formula  space group  case  observed  method  remark  volume [Å³/atom]
cubic MgHgIn₄S₈  F-43m  +1.5% biaxial strain in the (110) plane  -  PBEsol  -  23
rhombohedral TaNbCN  R3m  -  -  PBEsol  -  11
monoclinic CrMnO₄  P2₁/m  -0.8% uniaxial strain along [001]  unstrained CrMnO4 (Cmcm): volume 12.84 Å³/atom (298 K, diffraction)  MACE-MPA-0 (machine-learned potential)  -  11
monoclinic Zr₂Ta₅C₇  C2/m  -1.6% uniaxial strain along [001]  -  PBEsol  -  11
Ba2SrTi3O9  Cmmm  +0.5% biaxial strain in the (001) plane  -  PBEsol  -  12
rocksalt NiO  -  at 10 GPa  NiO (Fm-3m) at ambient pressure: volume 9.08 Å³/atom (diffraction)  rigid-ion Morse (force field)  -  9
tetragonal MgSnO₂  P4mm  at 2 GPa  -  PBE+D3  -  16
zincblende ZnSe  -  -  volume 22.55 Å³/atom (diffraction)  PBE+D3(BJ)  -  23
MgO  Fm-3m  +2.4% biaxial strain in the (001) plane  unstrained MgO (Fm-3m): volume 9.44 Å³/atom (diffraction)  rigid-ion Morse (force field)  -  10
zincblende FeN  -  +1% biaxial strain in the (001) plane  unstrained FeN (F-43m): volume 9.99 Å³/atom (diffraction)  LDA  -  9
trigonal Nb₄SSe₇  P3m1  -  -  PBE+D3(BJ)  -  20
B1-MoN  Fm-3m  -  MoN (P63mc): volume 10.01 Å³/atom (diffraction)  PBE  -  10
rhombohedral Sc₂Y₂AlN₅  R3m  +2.25% biaxial strain in the (0001) plane  -  PBE  -  13
cubic TlO₄Cl  F-43m  +0.75% biaxial strain in the (110) plane  unstrained TlO4Cl (F-43m): volume 18.36 Å³/atom (diffraction)  SevenNet-l3i5 (machine-learned potential)  -  20
TaVC2  P3m1  -  -  r2SCAN  doubtful  12
cubic ZnSO₄  F-43m  -  ZnSO4 (Pnma): volume 11.55 Å³/atom (diffraction)  PBE  -  20
monoclinic PtNi₃Ge₂Si₂  Pm  +4.5% biaxial strain in the (001) plane  -  PBEsol  -  14
tetragonal HfO₂  P4₂/nmc  +1% biaxial strain in the (001) plane  unstrained HfO2 (P21/c): volume 11.53 Å³/atom (diffraction)  PBE  -  12
orthorhombic HfZr₂NbSi₄  Pmm2  -  -  PET-OMat-S (machine-learned potential)  -  18
rhombohedral MgFeO₂  R-3m  +2% uniaxial strain along [1-100]  -  PBE  -  10
trigonal LaGdO₃  P3m1  +2% biaxial strain in the (0001) plane  -  PBE  -  16
monoclinic CoNiGeSi  P2₁/m  -4.5% biaxial strain in the (001) plane  -  SevenNet-0 (machine-learned potential)  -  13
β-brass (CuZn)  -  -  volume 12.77 Å³/atom (diffraction)  PET-OMat-S (machine-learned potential)  -  13
PtCu  Pm-3m  -  -  MEAM (force field)  -  13